{"formula": "InTlBi2", "sg": "I-42d", "xc": "DFT-LDA", "average volume per atom [Å³/atom]": 37.7}
{"formula": "CoNi₃Si₈", "sg": "Pm-3m, no. 221", "case": "under uniaxial strain of -1.5% in the [110] direction", "xc": "BEEF-vdW", "average volume per atom [Å³/atom]": 13.1}
{"formula": "SnSbAsO₆", "sg": "P312, no. 149", "xc": "SOGGA", "θ_D from elastic constants [K]": 405.4}
{"formula": "BaMg3O4", "sg": "Cmmm", "xc": "r2SCAN+rVV10", "calculated min. direct gap [eV]": 3.071}
{"formula": "Cu6SnWSeS7", "sg": "R3m", "xc": "HSE06 hybrid DFT", "enthalpy of formation [eV atom⁻¹]": -0.48}
{"formula": "alpha′-digallium trisulfide", "sg": "Cc, no. 9", "case": "at 8 gigapascals", "xc": "r2SCAN+D3(BJ)-ATM", "calculated energy gap [eV]": 2.48, "measured": "Ga2S3 (Cc) at ambient pressure: band gap 2.8 eV"}
{"formula": "1T-palladium diselenide", "case": "under uniaxial strain of -2% in the [0001] direction", "xc": "DFT-LDA", "remark": "without LO-TO splitting", "highest Γ-point phonon frequency [cm-1]": 232, "measured": "unstrained PdSe2 (orthorhombic puckered pentagonal layered, Pbca): highest zone-centre phonon 271.5 cm⁻¹ (300 K, Raman)"}
{"formula": "FeCo₂Ga", "sg": "Fm-3m, no. 225", "case": "biaxial ε_∥ = +2.4%, (001) plane", "xc": "DFT (PBEsol)", "lowest ω_opt(Γ) (< 0 if imaginary) [cm-1]": 203.8}
{"formula": "PtRh₂Cu", "sg": "Cmmm, no. 65", "xc": "DFT (PBEsol)", "average DOS within approximately ±0.2 eV of the Fermi level [states/eV per atom]": 1.522, "average v_F [10⁵ m/s]": 3.064, "modulus of rigidity (Hill average) [GPa]": 106.5, "Hill-averaged Young's modulus [GPa]": 280.8, "polycrystalline Poisson's ratio ν (Hill average)": 0.319, "polycrystalline longitudinal sound velocity [km s⁻¹]": 5.295}
{"formula": "HfTiWSi₆", "sg": "P2, no. 3", "xc": "r2SCAN meta-GGA", "electrical resistivity at 300 K [uOhm cm]": 17.4}
{"formula": "Ra₂MgSeO₆", "sg": "Fm-3m, no. 225", "xc": "PET-MAD-S 1.6 (machine-learned potential)", "lowest ω_opt(Γ) (< 0 if imaginary) [cm-1]": 112.0}
{"formula": "LaZnSn₂Si", "sg": "I4mm, no. 107", "xc": "r2SCAN-L", "calculated energy gap [eV]": 0.00}
{"formula": "epsilon-InSe", "sg": "P-6m2", "case": "+0.5% uniaxial strain along [11-20]", "xc": "MACE-MPA-0+D3(BJ) (machine-learned potential)", "lowest ω_opt(Γ) (< 0 if imaginary) [cm-1]": 16.89}
{"formula": "Ta₂NbRu", "sg": "P4/mmm, no. 123", "case": "biaxial ε_∥ = -1.5%, (100) plane", "xc": "DFT-LDA", "average volume per atom [Å³/atom]": 15.8}
{"formula": "TaNb₄Mo", "sg": "Cmmm, no. 65", "case": "+2% strain along the [100] axis, no transverse cell relaxation", "xc": "PET-OMAD-S (machine-learned potential)", "lowest ω_opt(Γ) (< 0 if imaginary) [cm-1]": 106.0}
{"formula": "CsAu₃Se₂", "sg": "P-3m1, no. 164", "xc": "r2SCAN50", "calculated min. direct gap [eV]": 5.729}
{"formula": "Pb₃Sn₂Se₅", "sg": "Immm, no. 71", "xc": "DFT (PBEsol)", "enthalpy of formation [eV atom⁻¹]": -0.50}
{"formula": "Co4Ni", "sg": "I4/m", "xc": "HSE06 hybrid DFT", "remark": "doubtful: the cell isn't fully relaxed", "enthalpy of formation [eV atom⁻¹]": -0.14}
{"formula": "LaHS₂", "sg": "P2₁/m, no. 11", "case": "under uniaxial strain of -3% in the [100] direction", "xc": "r2SCAN meta-GGA", "strain energy [meV atom⁻¹]": 4.029, "uniaxial stress σ (positive in tension) [GPa]": -1.873}
{"formula": "1T-hafnium(IV) selenide", "xc": "DFT-LDA", "calculated min. direct gap [eV]": 1.342, "measured": "smallest direct gap 2.02 eV (1T, reflectivity)"}
{"formula": "Sr2Mg2Pt2Si3Ge", "sg": "C2", "xc": "PET-MAD-S 1.6 (machine-learned potential)", "lowest ω_opt(Γ) (< 0 if imaginary) [cm-1]": 73.84}
{"formula": "ordered Cs₀.₅Li₀.₅AgBr₂", "sg": "I222, no. 23", "xc": "HSE06 hybrid DFT", "calculated energy gap [eV]": 3.40}
{"formula": "RbNa₂P", "sg": "R-3m, no. 166", "xc": "BEEF-vdW", "C44 [GPa]": 5.97, "polycrystalline Poisson's ratio ν (Hill average)": 0.214, "polycrystalline longitudinal sound velocity [km s⁻¹]": 3.535, "shear sound speed (polycrystalline) [km s⁻¹]": 2.133, "θ_D from elastic constants [K]": 222.5}
{"formula": "SrPtO3", "sg": "Imma", "xc": "DFT (PBEsol)", "average volume per atom [Å³/atom]": 12.3}